Computed values

DFT (PBEsol) gives GaInPSb in Cm a volume of 26.8 Å³ per atom.
DFT-LDA gives CdHg2Zn5S8 in Pm a calculated band gap of 0.89 eV.
DFT (PBEsol) predicts that Hf4Bi2NaKO12 in Pmm2 ((100) in-plane biaxial strain of -1%) (remark: doubtful) has an energy relative to the unstrained cell of 2.533 meV/atom.
DFT (PBE) gives Sn3FeLuGe in Cmmm a volume of 22.2 Å³ per atom.
DFT (PBEsol) gives Al2Ga2N3As in Pm a volume of 13.2 Å³ per atom.
SevenNet-0 (machine-learned potential) gives InSc6YN8 in C2/m a lowest optical phonon at the zone centre (negative if imaginary) of 125.0 cm⁻¹.
CHGNet 0.3.0+D3(BJ) (machine-learned potential) gives Zn3Cd2O5 in R3m ((10-10) in-plane biaxial strain of +3%) an energy relative to the unstrained cell of 9.876 meV/atom and a mean in-plane stress, positive in tension of 3.829 GPa.
DFT (PBE) gives Na2LiSbI6 in P4/m (at the lattice parameters of LiAg2SbI6) a calculated band gap of 0.31 eV.
optB88-vdW predicts that CuLiCl2 in P4/mmm has a mean electron mass of 0.35 electron masses.
PBE+D3(BJ) gives ScBiSe2Te in R3m a lowest optical phonon at the zone centre (negative if imaginary) of 46.28 cm⁻¹.
MACE-MPA-0 (machine-learned potential) predicts that TiNbAl2 in Cmmm (remark: without LO-TO splitting) has a top optical phonon of 286 cm⁻¹.
r2SCAN+rVV10 predicts that ZrTaTe4 in P2/m has a density of 7.522 g/cm³, a mean distance to the nearest neighbour of 2.824 Å, a lattice constant a of 6.635 Å, a lattice constant b of 3.824 Å, a lattice constant c of 6.808 Å and a β of the conventional cell of 90.07 °.
revPBE predicts that a free-standing 2D crystal of CrVI6 has a calculated band gap of 0.00 eV.
PET-MAD-S 1.6 (machine-learned potential) predicts that PdPtTe4 in P2/m ((001) in-plane biaxial strain of -1%) has an energy relative to the unstrained cell of 1.177 meV/atom and a mean in-plane stress, positive in tension of -0.716 GPa.
PET-OMat-S (machine-learned potential) gives GeSi4C5 in P3m1 an energy of formation of -0.13 eV per atom.
HSE06@PBE predicts that Zn4S3Se in P3m1 has a calculated band gap of 2.73 eV.
DFT-LDA predicts that orthorhombic barium metatitanate (+2.4% (001) biaxial strain, out-of-plane dimension fixed) has a calculated smallest direct gap of 2.634 eV. When unstrained BaTiO3 (tetragonal, P4mm) is measured, the smallest direct gap is 3.13 eV (single crystal, 298 K, from k^2 extrapolation, optical absorption edge).
DFT (PBEsol) predicts that LaVO3 in Pm-3m (on the lattice of NdVO3) has a density of states within about 0.2 eV of the Fermi level of 0.523 states/eV per atom.
DFT (PBEsol) gives a free-standing 2D crystal of MoSSe (in-plane εxx = εyy = +2%) a calculated band gap of 1.33 eV.
GW (G0W0 from PBE) gives lead metastannate (PbSnO3) in P4mm (pressure: 4 GPa) a calculated smallest direct gap of 3.989 eV. When PbSnO3 (Fd-3m) at ambient pressure is measured, the band gap is 2.8 eV (powder, UV-vis diffuse reflectance).
vdW-DF-C09 predicts that Bh PtCo (pressure: 2 GPa) has a calculated band gap of 0.00 eV. Experimentally, PtCo (P4/mmm) at ambient pressure has a band gap of 0 eV (metallic, no gap).
DFT (PBE) predicts that PbCdTe2 in P-4m2 (at the lattice parameters of CdHgTe2) has a calculated smallest direct gap of 1.161 eV.
SevenNet-l3i5 (machine-learned potential) gives Na2ZnVO4 in P-6m2 an elastic constant C44 of 30.98 GPa and a Poisson's ratio (Hill average) of 0.404.
DFT (PBE) gives CrCdSeTe in R3m a net moment of 1.00 μB per atom.